HISS gives tetragonal YTa2Si2C (P4/mmm, #123) (cell parameters taken from YMo2Si2C) a density of states N(E) averaged over approximately E_F ± 0.2 eV of 0.323 states/eV per atom. PET-MAD-S 1.6 (machine-learned potential) predicts that tetragonal Cs2TeF4Cl2 (I4/mmm, #139) has a bulk modulus B of 15 GPa. r2SCAN+D3(BJ) gives chalcopyrite AgInS2 (I-42d) a calculated bandgap of 0.8 eV. In the lab, it shows a band gap of 1.87 eV (chalcopyrite, direct). PET-OMat-S (machine-learned potential) predicts that CaMgAgY (F-43m) (+2.4% uniaxial strain along [110]) has a lowest ω_opt(Γ) (< 0 if imaginary) of 59.97 cm-1. r²SCAN gives rhombohedral Sn3Ge2CPb2 (R3m, #160) a cell volume per atom of 29 Å³ per atom. WC predicts that orthorhombic In4SiGeS2Te4 (Amm2, #38) has a density of states N(E) averaged over approximately E_F ± 0.4 eV of 0.406 states/eV per atom. HSEsol+SOC predicts that trigonal Zn6S3Se2Te (P3m1, #156) (+1.5% (0001) biaxial strain) has a cell volume per atom of 22 Å³ per atom. BLYP predicts that ZrPt2 (I4/mmm) has a calculated bandgap of 0.0 eV. PBEsol gives orthorhombic MgHgS2 (Pmn2_1, #31) a static dielectric constant ε_0 of 23. vdW-DF3-opt2 gives trigonal Pb2SnSTe2 (P3m1, #156) (-0.8% (0001) biaxial strain) a calculated bandgap of 0.2 eV. r²SCAN gives tetragonal La2RuAgC (P4/mmm, #123) a cell volume per atom of 22 Å³ per atom. HSE06 gives WMo2STe3Se2 (Cm) (+3% biaxial strain in the (001) plane) a calculated min. direct gap of 1.381 eV. vdW-DF3-opt1 gives hexagonal KCdP (P6_3/mmc, #194) (remark: doubtful: the gap is so narrow that the bands may be inverted) an average electron effective mass of 0.04 m0. r²SCAN gives Gd3RbK2S6 (C2/m) (remark: without LO-TO splitting) a highest optical phonon frequency at Γ of 268 cm-1. WC predicts that tetragonal Pt2CuAl4 (P4/mmm, #123) has a density of states N(E) averaged over approximately E_F ± 0.2 eV of 0.293 states/eV per atom. vdW-DF-cx gives In2Al2NP3 (Pmm2) (+1.5% uniaxial strain along [010]) a calculated bandgap of 0.2 eV. r²SCAN gives Ti2SiO (R3m) a formation energy from the elements of -1.5 eV per atom. PBEsol gives orthorhombic Mg4Bi2AsPO12 (Amm2, #38) (external pressure of 6 GPa) a lowest ω_opt(Γ) (< 0 if imaginary) of -81.61 cm-1, a mean electronic dielectric constant ε_∞ of 3.739 and a long-wavelength index of refraction (isotropic average) of 1.933. LDA predicts that orthorhombic Cs2HgClBr3 (Immm, #71) has a formation energy from the elements of -1.6 eV per atom. r²SCAN gives rhombohedral Cu2RuBr6 (R-3, #148) a maximum spin magnetic moment on a single atom of 0.676 μB. r2SCAN+SOC gives BaCuAlSi2 (I-4m2) a density of states N(E) averaged over approximately E_F ± 0.2 eV of 0.204 states/eV per atom. r²SCAN predicts that tetragonal In4AlSb5 (I-4m2, #119) (+2.25% shear, axes [110] and [001]) has a mean NN distance of 2.785 Å, a shortest In–neighbor distance in the first coordination shell of 2.819 Å and a first-shell In bond distance (max.) of 2.842 Å. SOGGA11 gives rhombohedral InAl4N2As3 (R3m, #160) a cell volume per atom of 19 Å³ per atom. SevenNet-0 (machine-learned potential) predicts that monoclinic lead dioxide (PbO2) (C2/m, #12) (external pressure of 6 GPa) has a cell volume per atom of 13 Å³ per atom. As measured, PbO2 (P42/mnm) at ambient pressure has a volume of 13.87 Å³/atom (diffraction).